* indium gallium selenide (InGaSe2) (#160), 2D form, 2-layer-thick film: PBE0@PBE (remark: doubtful) ionization potential (IP) 6.1 eV
* 2H β-GaSe, 2D form, 3-layer-thick film: r2SCAN+D3(BJ) ionization potential (IP) 5.6 eV; vs lab value: GaSe (P-6m2): ionisation energy 5.4 eV (ultraviolet photoemission in ultrahigh vacuum)
* In2GaPAs2 (#44), (100) facet, 6.3 Å thick film: PW91 ionization potential (IP) 5.0 eV
* scandium chloride (ScCl3) (#148), 2D form, 2-layer-thick film: r2SCAN+D3(BJ) ionization potential (IP) 8.5 eV